As measured, SiO2 (P1) has a volume of 14.74 Å³/atom (diffraction). Within non-SCC DFTB (tight binding), triclinic SiO₂ (silicon dioxide) in P1 is found to have a volume per atom of 16.2 Å³ per atom.

Within r2SCAN, monoclinic Co₃Ni₄RuSi₄ in Cc is found to have a volume per atom of 10.9 Å³ per atom.

Within r2SCAN, trigonal C₅CrSi₃W in P3m1 is found to have a volume per atom of 11.1 Å³ per atom.

Sn4SO7 in R3 was studied in PBEsol, where its volume per atom equals 12.1 Å³ per atom.

Within HSE03, TaMoCr2C2 in Pm is found to have a volume per atom of 11.3 Å³ per atom.

Within r2SCAN, rhombohedral Mo₃Ti₂ in R3̄m is found to have a volume per atom of 15.7 Å³ per atom.

rhombohedral Co₂Fe₂Mn₃ in R3m was studied in MEAM (force field), where its volume per atom equals 11.7 Å³ per atom.

Within r2SCAN, orthorhombic Pb₃STe₂ in Immm (+3% biaxial strain in the (010) plane) is found to have a volume per atom of 33.9 Å³ per atom.

Within PBEsol, tetragonal Pt₈Rh in I4/mmm (+0.75% uniaxial strain along [001]) is found to have a volume per atom of 14.9 Å³ per atom.

trigonal Mo₂S₈TaV in P3m1 was studied in rev-vdW-DF2, where its volume per atom equals 18.1 Å³ per atom.

Within r2SCAN, Be2ZnS2Se in Cmc21 is found to have a volume per atom of 16.9 Å³ per atom.

rhombohedral CrF₆Tl in R3̄ was studied in SevenNet-0 (machine-learned potential), where its volume per atom equals 15.9 Å³ per atom.

monoclinic IrSnTe₄ in C2/m (P2/m order with 0% unlike pairs) was studied in PBEsol, where its volume per atom equals 26.8 Å³ per atom.

MgSc2Fe in P4/mmm was studied in revTPSS, where its volume per atom equals 18.9 Å³ per atom.

Within PBEsol, rhombohedral Al₄InN₂Sb₃ in R3m is found to have a volume per atom of 21.8 Å³ per atom.

Within PBEsol, monoclinic Mg₂P₄Sr₃ in C2/m (+1% biaxial strain in the (100) plane) is found to have a volume per atom of 24.2 Å³ per atom.